VNb$_2$TaO$_{10}$ (#6), uniaxial strain ε = +1.5% along [100] / PBE+D3(BJ) / average volume per atom 12 Å³ per atom
Pd, +1% (001) biaxial strain / GGA-PBEsol / average volume per atom 15 Å³ per atom [experimental value: unstrained Pd (Fm-3m): volume = 14.75 Å³/atom (diffraction)]
hawleyite (CdS) / PET-MAD-S 1.6+D3(BJ) (machine-learned potential) / average volume per atom 25 Å³ per atom [experimental value: volume = 24.81 Å³/atom (diffraction)]
SnGeHf2O8 (Cmm2) / SevenNet-0+D3(BJ) (machine-learned potential) / lowest zone-center optical phonon frequency (negative if imaginary) 100.0 cm⁻¹